formula & space group & system & theory & remark & result & expt. \\
\hline
Rb3GaP2O8 & C2/m & - & DFT (PBEsol) & - & mean electron effective mass 0.50 m_e & - \\
TiSn2Se6 & #12 & biaxial ε_∥ = -2%, (001) plane & rVV10 & without LO-TO splitting & highest zone-center phonon frequency 249 cm-1 & - \\
WB2 & R-3m & - & r²SCAN-L & - & density of states within about 0.2 eV of the Fermi level 0.127 states/eV per atom & - \\
ordered Hf0.25Zr0.5Ti0.25O2 & #111 & biaxial ε_∥ = +0.5%, (100) plane & DFT (PBEsol) & - & lowest optical phonon at the zone centre (negative if imaginary) 114.2 cm⁻¹; mean electronic relative permittivity 5.749; long-wavelength refractive index (mean over directions) 2.398 & - \\
LaLuY2O6 & #6 & uniaxial strain ε = -0.5% along [100] & DFT (r2SCAN) & - & static dielectric constant 20.0 & - \\
Ti2PtAu & P4/mmm & - & hybrid DFT (HSE06) & - & calculated band gap 0.00 eV & - \\
TiTaIr2 & Pm & - & DFT (r2SCAN) & - & density 16.21 g/cm³; mean distance to the nearest neighbour 2.597 Å; lattice constant a 2.893 Å; lattice constant b 4.465 Å; lattice constant c 4.904 Å; β of the conventional cell 97.40 ° & - \\
NiCu2Pt & #123 & - & DFT (PBEsol) & - & lowest optical phonon at the zone centre (negative if imaginary) 141.7 cm⁻¹; resistivity from phonons at 300 K (in the basal plane) 6.337 μΩ cm; resistivity from phonons at 300 K (along c) 7.133 μΩ cm; electron-phonon coupling constant λ 0.219; electrons' mean free path at 300 K 12.95 nm & - \\
Ba2LaTaO6 & C2/m & at 10 GPa & DFT (r2SCAN) & - & volume 15.1 Å³/atom & - \\
AuCoS2 & #194 & - & BLYP+U & - & mean electron effective mass 0.59 m_e & - \\
Ca6Se3Te2S & #12 & - & DFT (LDA) & - & volume 26.0 Å³/atom & - \\
NbWMo2 & #44 & - & HSE12s & - & density of states within about 0.2 eV of the Fermi level 0.360 states/eV per atom; mean Fermi velocity 8.571 10⁵ m/s & - \\
ordered K0.5Na0.5MgAs & #99 & - & PBE0 & - & lowest optical phonon at the zone centre (negative if imaginary) 84.70 cm⁻¹ & - \\
wurtzite silicon carbide & - & +2.25% shear, axes [11-20] and [1-100] & DFT (PBEsol) & without LO-TO splitting & highest zone-center phonon frequency 826 cm-1 & unstrained SiC (3-layer polytype, F-43m): highest zone-centre phonon = 795 cm⁻¹ (Raman) \\
Cs2AgBr & #123 & - & DFT (PBEsol) & - & hole mass (harmonic mean over directions) 0.308 m_e; shear modulus (Hill average) 8.08 GPa; Young's modulus (Hill average) 19.95 GPa; elastic constant C11 21.89 GPa; elastic constant C12 7.45 GPa & - \\
KMgCuS2 & #13 & - & DFT (r2SCAN) & - & lattice constant a 7.121 Å; lattice constant b 5.381 Å; lattice constant c 6.437 Å; density 2.687 g/cm³; mean distance to the nearest neighbour 2.430 Å; β of the conventional cell 106.8 ° & - \\